Q: What does r²SCAN give for RuB2 (Pmmn)?
A: The modulus of elasticity in shear is 181 GPa and the modulus of elasticity is 451 GPa.
As measured, it has a Young's modulus of 366 GPa (polycrystal, nanoindentation).

Task: estimate the r²SCAN result for Rh7IrAl8 (Pm-3m).
Answer: modulus of elasticity in shear 116 GPa and modulus of elasticity 296 GPa

Task: estimate the r²SCAN result for ScIrZnGa (F-43m).
Answer: modulus of elasticity in shear 23 GPa and modulus of elasticity 64 GPa

Q: What does r²SCAN give for Cs2RbScF6 (Fm-3m)?
A: The modulus of elasticity in shear is 15 GPa and the modulus of elasticity is 39 GPa.